HSE06 hybrid DFT predicts that CsTaSe5 in Cmc21 has a calculated band gap of 1.38 eV. DD-r2SCANH with spin-orbit coupling gives TaOI2 in C2/m a calculated band gap of 2.01 eV. G0W0 with spin-orbit coupling predicts that Rb2SnSb2 in Ibam has a calculated band gap of 1.48 eV. r2SCAN meta-GGA gives BaCd2 in P63/mmc a calculated band gap of 0.00 eV. HSE06 hybrid DFT predicts that NaLuW2O8 in C2/c has a calculated band gap of 5.02 eV. DD-r2SCANH gives MgSiF6 in P312 a calculated band gap of 14.92 eV. HSE06 hybrid DFT gives BiCdO2Br in Amm2 a calculated band gap of 2.98 eV. When BiCdO2Br (alloy, I4/mmm) is measured, the band gap is 2.76 eV (nanostructure, diffuse reflectance). r2SCAN meta-GGA gives CsLiCd3O4 in Pm (nonmagnetic calculation) a calculated band gap of 1.13 eV. GGA-PBE gives FeGa2SiO6 in P-1 a calculated band gap of 0.00 eV. HSE06 hybrid DFT gives KAuI3 in C2/m a calculated band gap of 1.02 eV. r2SCAN+rVV10 predicts that ClF3 in P1 has a calculated band gap of 2.78 eV. r2SCAN meta-GGA gives NaLiGeO3 in Pc a calculated band gap of 4.05 eV. DD-r2SCANH with spin-orbit coupling predicts that LaRhO3 in Pnma has a calculated band gap of 1.74 eV. In the lab, it shows a band gap of 1.6 eV (perovskite, approximate value). r2SCAN meta-GGA gives ZrHgAs2 in P-4m2 a calculated band gap of 0.00 eV. r2SCAN+rVV10 predicts that orthorhombic CsSnBr3 in Pnma has a calculated band gap of 2.43 eV. HSE06 hybrid DFT predicts that Lu2ZrO4(SeO4) in I-4 has a calculated band gap of 4.64 eV. DD-r2SCANH with spin-orbit coupling predicts that SrMgAsF in P4/nmm has a calculated band gap of 2.66 eV. DD-r2SCANH with spin-orbit coupling predicts that Cu4TiS4 in I-42m has a calculated band gap of 2.26 eV. HSE06 hybrid DFT predicts that LiInCl2 in I4/mcm has a calculated band gap of 0.80 eV. GGA-PBE gives Hf3Si in Pm-3m a calculated band gap of 0.00 eV. GGA-PBE gives I in Cmce a calculated band gap of 1.02 eV. Experimentally, I2 (orthorhombic) has a band gap of 1.3 eV (approximate value). HSEsol gives Ba2PCl in R-3m a calculated band gap of 1.76 eV. r2SCAN meta-GGA gives Tl3MnFeS4 in C2 a calculated band gap of 1.17 eV. HSE06 hybrid DFT predicts that demicheleite-(Cl) (BiSCl) has a calculated band gap of 2.59 eV. Measurements on BiSCl (Pnma) find a band gap of 1.89 eV (SbSI type). HSE06 hybrid DFT gives Rb2CdI4 in Fd-3m a calculated band gap of 3.56 eV. r2SCAN+U gives AgFe2O4 in C2/m a calculated band gap of 0.00 eV. HSE06 hybrid DFT gives LuCmO3 in Pnma a calculated band gap of 5.37 eV. GGA-PBE predicts that HoS in Fm-3m (remark: 4f levels left out) has a calculated band gap of 0.00 eV. r2SCAN meta-GGA predicts that K2OsTaO6 in P4/mmm has a calculated band gap of 0.64 eV. HSE06 hybrid DFT gives Rb2ThUO6 in Fm-3m a calculated band gap of 3.81 eV. r2SCANh gives LiScS2 in R-3m a calculated band gap of 2.50 eV. HSE06 hybrid DFT gives BaPa2O6 in I4/mmm a calculated band gap of 3.43 eV.